Calculated properties

According to EAM (force field), AgAu (P4/mmm) has a volume of 16.8 Å³ per atom.

At the MACE-MPA-0 (machine-learned potential) level, Li₃Cl₂I (I4/mmm) shows a volume of 21.2 Å³ per atom.

According to PBEsol, AgCoAl (I4mm) has a volume of 13.4 Å³ per atom.

At the r²SCAN level, LaSO (Cmce) shows a volume of 19.6 Å³ per atom. When it is measured, the volume is 19.43 Å³/atom (diffraction).